RPA@r2SCAN run on CaNO2Ta in I4/mcm finished: E_form = -2.5 eV atom⁻¹
DFT-LDA run on CuFeS2 in P-4m2 (remark: doubtful) finished: E_form = -0.4 eV atom⁻¹ [experiment: CuFeS2 (tetragonal, I-42d): formation enthalpy = -190.4 kJ/mol (298 K)]
BEEF-vdW run on CsRhS2 in R3m finished: E_form = -0.7 eV atom⁻¹
rev-vdW-DF2 run on Br5N2P in P1 finished: E_form = -0.4 eV atom⁻¹
HSE06 hybrid DFT run on Ge2Se8SiSn in P-4 finished: E_form = -0.4 eV atom⁻¹
SevenNet-0 (machine-learned potential) run on O4TaTi in P21/c finished: E_form = -2.9 eV atom⁻¹
DFT-LDA run on S4Se2Sn2Ti in Cm (remark: doubtful: it includes the strain energy of another functional's geometry) finished: E_form = -0.8 eV atom⁻¹
SevenNet-l3i5 (machine-learned potential) run on Nb7Pt in R-3m finished: E_form = -0.1 eV atom⁻¹
SevenNet-l3i5 (machine-learned potential) run on Ni5Pd3 in Cmmm finished: E_form = 0.0 eV atom⁻¹
r2SCAN meta-GGA run on CN3NbTi3 in Amm2 finished: E_form = -1.6 eV atom⁻¹
r2SCAN meta-GGA run on BiO3Sc in P-3m1 finished: E_form = -2.4 eV atom⁻¹
GGA-PBEsol run on CGe3Si in Cm finished: E_form = 0.3 eV atom⁻¹
r2SCAN+D3(BJ)-ATM run on Ti3Al in P63/mmc finished: E_form = -0.3 eV atom⁻¹ [experiment: formation enthalpy = -100 kJ/mol]
GGA-PBEsol run on Cu4Pb5Y2 in I4/mmm finished: E_form = -0.1 eV atom⁻¹
HSE06 hybrid DFT run on Cd3GeTe4 in Pm-3m finished: E_form = -0.3 eV atom⁻¹
SevenNet-0 (machine-learned potential) run on Sc2Sn3N4 in P-3m1 finished: E_form = -0.6 eV atom⁻¹